First-principles data

Crystal	Space group	System	Functional	Result	experiment
Ga₂HfO₃	P2₁/c, No. 14	-	DFT-r2SCAN	volumetric mass density 7.60 g/cm³; ΔE vs. competing phases 50 meV atom⁻¹; E_coh 5.87 eV per atom; DOS at E_F 0.05 per eV per atom	-
K7Ti8Te16	R-3m	-	r2SCAN+rVV10	atomic volume 30.1 A^3/atom	-
wurtzite cadmium telluride	P6₃mc, No. 186	-	HSEsol	calculated E_g^dir 1.55 eV; volumetric mass density 5.86 g/cm³; ΔE vs. competing phases -315 meV atom⁻¹	density 5.9 g/cm³ (wurtzite, 300 K); CdTe (P63mc): band gap 1.47 eV (film, UV-Vis absorption)
MgScTi₃V₃N₈	Cm, No. 8	-	DFT-r2SCAN	volumetric mass density 5.20 g/cm³; ΔE vs. competing phases 31 meV atom⁻¹; E_coh 6.14 eV per atom; DOS at E_F 0.15 per eV per atom	-
LiBiSe2	P3m1	-	r2SCAN+rVV10	volumetric mass density 5.94 g/cm³; ΔE vs. competing phases 22 meV atom⁻¹; E_coh 3.20 eV per atom	-
Fe₂V₂O₇	C2/c, No. 15	-	r2SCAN+U	ΔE_f -2.10 eV per atom	-
Ti₄Cr₂AlSn	P4̄m2, No. 115	double counting: fixed, bands: pbesol, kelvin: 600	PBEsol+DMFT at 600 K with a fixed double counting, paramagnetic	band gap of the paramagnetic state from DMFT 0.0 eV; correlation-induced mass enhancement calculated with DMFT 1.94; DMFT electronic specific heat coefficient per formula unit 54.8 mJ/(mol K²); max. long-lived local moment m_z (DMFT, PM phase) 1.26 μB; largest equal-time local moment ⟨m_z²⟩^(1/2) from dynamical mean-field theory (DMFT) 2.50 μB	-
Li8TiP4	P42mc	-	DFT-r2SCAN	volumetric mass density 1.84 g/cm³; ΔE vs. competing phases -28 meV atom⁻¹; E_coh 3.26 eV per atom	-
Sr2LaCo3O8	Pbcm	-	r2SCAN+U	ΔE_f -2.25 eV per atom	-
Cr₂Ru₃Al	P3̄m1, No. 164	(101̄3) facet	DFT-PBEsol	WF 4.64 eV	-
Ba₄ZrN₄	P1̄, No. 2	-	DFT-r2SCAN	shear modulus 20 GPa; elastic modulus (E) 54 GPa	-
Cu₃ZrO₅	P2/c, No. 13	-	DFT-r2SCAN	magnetic moment per atom 0.00 μ_B/atom	-